Simulation summary

When a neutral interstitial boron atom in L10 NiFe (in the iron-rich limit, using a cell of 32 atoms) is calculated with PBEsol, the E_f is 0.54 eV.

When a 2D sheet of ordered InCl₀.₅Br₀.₅ (Amm2, no. 38) (2 ML) is calculated with rev-vdW-DF2 (remark: doubtful), the E_vac − E_VBM is 4.64 eV.

We ran HSE06 on ordered In₀.₇₅Al₀.₂₅P₀.₅As₀.₅ (R3m, no. 160) and found that its theoretical maximum gap around the Fermi energy is 1.038 eV and its theoretical occupied-unoccupied gap is 1.038 eV.

When a neutral Pd vacancy in PdTeSe (P3m1) (27-atom cell, from the pure elements) is calculated with SevenNet-0 (machine-learned potential), the E_f is 1.11 eV.

When α-W is calculated with PBEsol, the N(E) within ~0.4 eV of EF is 0.469 states/eV per atom.

We ran PET-OMAD-S (machine-learned potential) on the (100) surface of GaAl2P3 (I-4m2) (7.8 Å film) and found that its γ_surf is 0.97 J/m2.

We ran MACE-MPA-0 (machine-learned potential) on chalcopyrite AgInSe2 (I-42d) and found that its volume per atom is 29.1 Å³ per atom. When it is measured, the volume is 27.27 Å³/atom (diffraction).

We ran PBEsol on the (11-20) face of BaAg₂S₂ (P-3m1, no. 164) (t_film = 4.3 Å) and found that its E_vac − E_VBM is 3.91 eV.